First-principles data

| Formula | Space group | measured | Method | Remark | Result |
|---|---|---|---|---|---|
| rock-salt tin arsenide | - | - | r²SCAN | - | formation energy -0.05 eV per atom |
| orthorhombic LuMgHfN$_{3}$ | Imm2 | - | HSE06 | - | computed band gap 1.47 eV |
| monoclinic niobium oxide dibromide | C2 | - | r2SCAN+rVV10 | - | density 4.89 g/cm³; energy above competing phases -40 meV/atom; cohesive energy 4.92 eV/atom |
| orthorhombic strontium aluminate | Pnma | SrAl2O4 (P21): formation enthalpy = -2338.9 kJ/mol (298 K) | r²SCAN | - | formation energy -3.16 eV per atom |
| tetragonal BaRhGa | P4/nmm | - | r²SCAN | - | magnetic moment 0.00 μB per atom |
| CaSn2Cl6 | R-3m | - | r2SCAN+rVV10 | - | formation energy -1.67 eV per atom |
| Ru3Au/Ru(0001) at −1% strain, 150 °C, 100 Pa | - | - | Our DFT code (PBE) | counted from water less hydrogen | energy of adsorbed O -0.18 eV |
| hexagonal Pd$_{2}$Ge | - | - | r²SCAN | - | computed band gap 0.00 eV |
| orthorhombic BaPr$_{4}$Ni$_{5}$ | Cmcm | - | r²SCAN | 4f moments left out | magnetic moment 0.00 μB per atom |
| oxygen-bridged silicon dimer capped with hydrogen on the left and chlorine on the right | - | - | VASP (PBE, initial state) | - | Si 2p shift of the right atom 1.06 eV |
| cubic rubidium aluminate | Fd-3m | volume = 15.47 Å³/atom (diffraction) | r²SCAN | - | volume 16.1 Å³ per atom |
| rhombohedral potassium hexafluorosilicate | R-3m | K2SiF6 (Fm-3m): optical gap = 9.6 eV (powder, 7.3 K, exciton peak in synchrotron VUV luminescence excitation spectrum) | r²SCAN | - | computed least direct gap 8.61 eV |
| ThCr2Si2-type YIr$_{2}$Si$_{2}$ | - | YIr2Si2 (P4/nmm): volume = 16.12 Å³/atom (293 K, diffraction) | r²SCAN | - | volume 16.4 Å³ per atom |
| monoclinic YCBr | C2/m | - | vdW-DF-cx | - | density 4.73 g/cm³; states at Fermi level 0.27 per eV per atom |
| tetragonal Cu$_{2}$Ga | I4/mmm | - | r²SCAN | - | formation energy -0.07 eV per atom |
| (001)-oriented tetragonal CoIrP surface | P4/nmm | - | PET-MAD, on a structure that it relaxed and DFT didn't | - | adsorption energy of N by a learned potential, which relaxed the structure -0.44 eV; adsorption energy of O by a learned potential, which relaxed the structure 0.45 eV; adsorption energy of N less that of O by a learned potential, which relaxed the structure -0.89 eV |
| tetragonal Li$_{2}$PbZnO$_{4}$ | I-42m | - | HSE06 | - | computed least direct gap 2.25 eV |
| LaNbN2 | R-3m | - | r²SCAN | - | magnetic moment 0.00 μB per atom |
| BP grown in a hydrogen ambient (10^−2 bar, 1100 °C, anion share 1) with Be at a doping level of 10^19.2 cm⁻³ and given a post-growth anneal at 925 °C | - | - | VASP (PBEsol with hybrid band edges) | - | log10 of the holes per cm³ 19.10; acceptor level 0.0792 eV; log10 of the solubility per cm³ 18.29; supersaturation 0.494 eV |
| cubic NaPb$_{3}$ | Pm-3m | - | r2SCAN+rVV10 | - | density 9.34 g/cm³; energy above competing phases -28 meV/atom; cohesive energy 2.76 eV/atom; states at Fermi level 0.61 per eV per atom |
| C dopant in Al$_{27}$Ga$_{3}$In$_{6}$N$_{36}$ | - | - | VASP (PBE+U) | - | level above the valence edge 1.395 eV; log10 of the hole capture coefficient -10.9 cm³/s; DLTS peak temperature 760 K; radiative electron capture coefficient 0.310 10⁻¹³ cm³/s |
| (0001)-oriented trigonal K$_{2}$ThP$_{2}$ surface | P-3m1 | - | r2SCAN+rVV10 | - | surface energy 0.12 J/m² |
| monoclinic ordered In$_{0.5}$Al$_{0.5}$SbO$_{4}$ | C2/c | - | r²SCAN | - | volume 10.9 Å³ per atom |
| tetragonal SrRu$_{2}$Ge$_{2}$ | I4/mmm | - | PBE | - | density 7.36 g/cm³; energy above competing phases -123 meV/atom; cohesive energy 4.99 eV/atom; states at Fermi level 0.40 per eV per atom |